First-principles data

| compound | symmetry | system | functional | calculated Eg [eV] | observed |
|---|---|---|---|---|---|
| Al3GaO6 | Cm | -3% biaxial strain in the (010) plane | HSE06@PBE | 6.10 | Al3GaO6 (alloy, R-3c): band gap 7.88 eV (film, XPS energy-loss onset) |
| Cd3SSeTe | Imm2 | +2% biaxial strain parallel to (001) | GGA-PBE | 0.49 | - |